formula; space group; system; theory; volume [Å³ per atom]; experiment
cubic SnBaO3; No. 221; uniaxial strain ε = +1.5% along [110]; rigid-ion Morse (force field); 14.1; unstrained SnBaO3 (Pm-3m): volume 13.87 Å³/atom (diffraction)
sodium platinum oxide Na2PtO6; No. 148; -; DFT (PBE); 11.9; -